Calculated properties

compound; symmetry; system; functional; remark; result; expt.
C₁₂H₁₆Cl₄N₂O₆Pt; P1̄, No. 2; external pressure of 2 GPa; r²SCAN+D3(BJ); -; electron effective mass m* 1.82 m0; -
VS₃; Cmcm, No. 63; -; r²SCAN+D3(BJ); "not the ground state; doubtful: a missing or small moment may come from starting with too little spin, or none"; "theoretical density 3.560 g/cm3; unit cell dimension a 4.833 Å; lattice constant b 17.64 Å; cell length c 3.220 Å; mean bond length between the V site and its 8 nearest neighbours 2.449 Å"; -
Ni₃Ba; R3̄m, No. 166; under biaxial strain of -3% in the (0001) plane; DFT (r2SCAN); -; "unit cell dimension a 3.963 Å; cell length c 16.11 Å; theoretical density 7.123 g/cm3; mean nearest-neighbour distance 2.469 Å; shortest Ni nearest-neighbour distance 2.305 Å; largest Ni–ligand distance in the first coordination shell 2.354 Å"; -
Ag₃Au₈; C2/m, No. 12; under biaxial strain of +1.5% in the (001) plane; OFR2; -; calculated band gap 0.00 eV; -
IrMnMoGe; F4̄3m, No. 216; -; SevenNet-l3i5 (machine-learned potential); -; K0 207 GPa; -
B19 RhMo; -; under biaxial strain of +1% in the (100) plane; DFT (r2SCAN); -; "largest Mo–ligand distance in the first coordination shell 2.811 Å; lattice strain Δd/d0 of the (100) planes -0.655 %"; -
CuPd₇; Fmmm, No. 69; -; HSE12s; -; mean atomic volume 14.6 Å3/atom; -
U2Cr3Si; P63/mmc; -; hybrid DFT (HSE06); -; calculated band gap 0.00 eV; -
BaAu2SiSe4; I222; -; optB88-vdW; -; calculated minimum direct band gap 0.904 eV; -
Sn4GeTe5; I4/mmm; +1.5% uniaxial strain along [001]; PET-OMAD-S (machine-learned potential); -; "strain energy per atom 2.417 meV atom⁻¹; σ (uniaxial, tension positive) 1.652 GPa"; -
Fe₂MgB₂; I4/mmm, No. 139; -; hybrid DFT (HSE06); "not the ground state; doubtful"; E_f 0.10 eV/atom; -
PbCdSTe; R3m; +3% biaxial strain in the (0001) plane; DFT (r2SCAN); -; calculated band gap 0.48 eV; -
Ru9Ni; P-6m2; -1.2% biaxial strain in the (0001) plane; PET-OMat-S (machine-learned potential); -; "strain energy per atom 7.293 meV atom⁻¹; mean biaxial stress (tension positive) -7.404 GPa"; -
C10H8BCl2N2; P-1; at 4 GPa; HSE06+D3; -; calculated minimum direct band gap 0.527 eV; -
Hf9Ta2NbO3; P-3m1; -0.75% uniaxial strain along [0001]; DFT (r2SCAN); -; avg. transverse strain εT 0.164 %; -
ordered Sr₀.₇₅Ca₀.₂₅O₃; C2, No. 5; -; hybrid DFT (HSE06); -; "calculated minimum direct band gap 4.533 eV; orientationally averaged effective hole mass (harmonic average) 2.146 m0"; -
ordered WVS₀.₅Te₃.₅; P3m1, No. 156; -; rev-vdW-DF2; -; magnetization M 0.14 μB/atom; -
Cd₅Mg₂S₅Se₂; Cm, No. 8; -; PET-OMat-S (machine-learned potential); -; E_f -0.85 eV/atom; -
alpha-AgGaO2; R-3m; +2.25% biaxial strain in the (0001) plane; DFT (r2SCAN); -; calculated minimum direct band gap 2.288 eV; unstrained AgGaO2 (Pna21): band gap 2.19 eV (powder)
Tl₂AsGeH; P2₁/m, No. 11; -; rev-vdW-DF2; -; mean atomic volume 23.8 Å3/atom; -
WPSe₅; C2/c, No. 15; -; DFT (r2SCAN); -; density of states within about 0.4 eV of the Fermi energy 0.411 states/eV per atom; -
ordered FeCo₂Al₀.₅In₀.₅; P4/nmm, No. 129; -; DFT (r2SCAN); -; magnetization M 1.30 μB/atom; -
InS₂; P3̄m1, No. 164; -; HISS; -; "density of states within about 0.2 eV of the Fermi energy 0.494 states/eV per atom; Fermi velocity averaged over the Fermi surface 6.202 10⁵ m/s"; -
Os2PO5; I41/amd; -2% uniaxial strain along [001]; DFT (r2SCAN); -; "density of states within about 0.4 eV of the Fermi energy 0.105 states/eV per atom; σ (uniaxial, tension positive) -2.775 GPa"; -
Sn₄CuPt₃Ba₂; P4̄m2, No. 115; external pressure of 1 GPa; hybrid DFT (HSE06); -; density of states within about 0.2 eV of the Fermi energy 0.412 states/eV per atom; -
Co₃Fe₂; P3m1, No. 156; -; TASK; -; "density of states within about 0.2 eV of the Fermi energy 0.918 states/eV per atom; spin polarization P close to the Fermi level -75.62 %; largest on-site spin moment 2.803 Bohr magnetons"; -
carbon dioxide phase III; -; external pressure of 4 GPa; HSE06+D3; -; electron effective mass m* 0.94 m0; -
SnZnSe; P3m1, No. 156; -; DFT-PBEsol; -; "density of states within about 0.2 eV of the Fermi energy 0.342 states/eV per atom; Fermi velocity averaged over the Fermi surface 8.514 10⁵ m/s; arithmetic mean of the Voigt and Reuss shear moduli 25.89 GPa; E_VRH 67.59 GPa; c11 92.15 GPa; c12 29.93 GPa"; -
C₄H₆N₄O₃Se₂; P1̄, No. 2; -; rVV10; doubtful; orientationally averaged effective hole mass (harmonic average) 5.417 m0; -
WCuS₄; P2/c, No. 13; external pressure of 2 GPa; hybrid DFT (HSE06); -; calculated band gap 0.00 eV; -
ordered Ge₁.₂₅Si₁.₇₅C; Pm, No. 6; external pressure of 10 GPa; DFT (r2SCAN); -; "largest Si–ligand distance in the first coordination shell 2.325 Å; volume change -7.158 %"; -
ordered Cd₀.₇₅Hg₀.₂₅S; Pm3̄m, No. 221; -; MS-PBEl; -; mean atomic volume 20.9 Å3/atom; -